Simulation summary

We ran DFT-r2SCAN on Au$_3$TaSeTe$_3$ (space group R3m) and found that its formation energy is -0.28 eV per atom.
When ordered PtIn$_{0.2}$Al$_{0.8}$ (space group P4/mmm) is calculated with DFT (LDA) (remark: doubtful: it includes the strain energy of another functional's geometry), the formation energy is -0.84 eV per atom.
We ran LDA (VWN) on CaZnP (space group C2/m) and found that its theoretical band gap is 0.71 eV.
When Mn$_2$CoAl (space group P4mm) is calculated with MACE-MPA-0 (machine-learned potential) (remark: without LO-TO splitting), the highest zone-center phonon frequency is 289 cm⁻¹.
When HfAgGe (space group P$\bar{6}$m2) is calculated with DFT-PBEsol (remark: doubtful), the mean Fermi velocity is 2.895 10⁵ m/s.
When ordered GaTe$_{0.25}$S$_{0.75}$ (space group P3m1) is calculated with r2SCAN+D3(BJ), the lattice constant a is 3.711 Å, the lattice constant c is 15.87 Å, the density is 4.409 g/cm³, the mean distance to the nearest neighbour is 2.399 Å, the shortest distance from Ga to its first shell of neighbours is 2.364 Å and the longest distance from Ga to its first shell of neighbours is 2.569 Å.
When HfZrNi4B4 (space group Cmmm) is calculated with DFT-HSE06, the volume is 10.1 Å³ per atom.
When NiAs-type AuSn (-0.5% uniaxial strain along [11-20]) is calculated with DFT-PBEsol (remark: doubtful: the k-mesh, or the interpolation on it, may be too coarse), the volume is 22.5 Å³ per atom. As measured, unstrained AuSn (P63/mmc) has a volume of 22.35 Å³/atom (diffraction).
We ran B1WC on ordered Mg$_{0.75}$Hg$_{0.25}$Se$_{0.5}$Te$_{0.5}$ (space group R3m) and found that its theoretical band gap is 1.29 eV.
We ran HSE06+D3(BJ) on HgGaBr$_4$ (space group P$\bar{1}$) (at 4.5 GPa) and found that its theoretical band gap is 3.32 eV.
When Ca3AlAsO3 (space group P63/mmc) is calculated with BLYP, the hole mass (harmonic mean over directions) is 0.549 m_e.
When ordered TiS$_{0.4}$Se$_{1.2}$Te$_{0.4}$ (space group P3m1) is calculated with vdW-DF3-opt2, the volume is 22.0 Å³ per atom.
When Hf$_2$Al (space group P$\bar{6}$2m) is calculated with DFT-HSE06, the formation energy is -0.23 eV per atom.
We ran AM05 on ordered AgTe$_{0.25}$S$_{1.75}$ (space group P1) (+1.2% biaxial strain in the (001) plane) and found that its theoretical band gap is 1.26 eV.
When TiPtSSe$_3$ (space group Pm) (+1.5% biaxial strain in the (100) plane) is calculated with r2SCAN+D3(BJ), the volume is 21.2 Å³ per atom.
We ran DFT-r2SCAN on Ti$_3$HfC$_3$N (space group Amm2) (on the lattice of Ti3NbC3N) and found that its electron-phonon coupling constant λ is 0.360 and its electrons' mean free path at 300 K is 10.61 nm.
We ran PET-OMat-S (machine-learned potential) on MgPt$_4$PdSb (space group P4/mmm) and found that its formation energy is -0.49 eV per atom.
We ran DFT-r2SCAN on Y$_2$SnN$_2$ (space group I4/mmm) and found that its volume is 17.3 Å³ per atom.
We ran evGW0@r2SCAN on InGa2AlAs4 (space group Pmm2) and found that its theoretical band gap is 1.49 eV.
We ran DFT-PBEsol on AuBiF4 (space group I41/amd) and found that its volume is 15.3 Å³ per atom.
When SrCaBi4O8 (space group Cm) (-1.2% biaxial strain in the (100) plane) is calculated with DFT (LDA), the theoretical smallest direct gap is 2.717 eV.
When Ni$_9$GaGe$_2$ (space group P$\bar{3}$m1) is calculated with r2SCAN+rVV10, the density of states within about 0.4 eV of the Fermi level is 0.610 states/eV per atom, the spin polarisation near the Fermi level is -32.93 %, the largest spin moment on one atom is 0.198 μB and the energy of mixing from Ni3Ge and Ni3Ga in the Pm-3m structure is -1.005 meV/atom.
We ran PET-OMat-S (machine-learned potential) on CaZnGa$_3$ (space group I$\bar{4}$m2) and found that its shear modulus (Hill average) is 26.50 GPa, its Young's modulus (Hill average) is 67.69 GPa, its elastic constant C11 is 78.31 GPa, its elastic constant C12 is 31.67 GPa, its elastic constant C13 is 34.67 GPa and its elastic constant C33 is 101.4 GPa.
We ran vdW-DF-cx on SrCaY2Au4Zn4 (space group C2/m) (+2.4% biaxial strain in the (001) plane, other dimensions held) (remark: doubtful: the average over energy may be far from the value at the Fermi level itself, and can even change the other way) and found that its density of states within about 0.4 eV of the Fermi level is 0.625 states/eV per atom.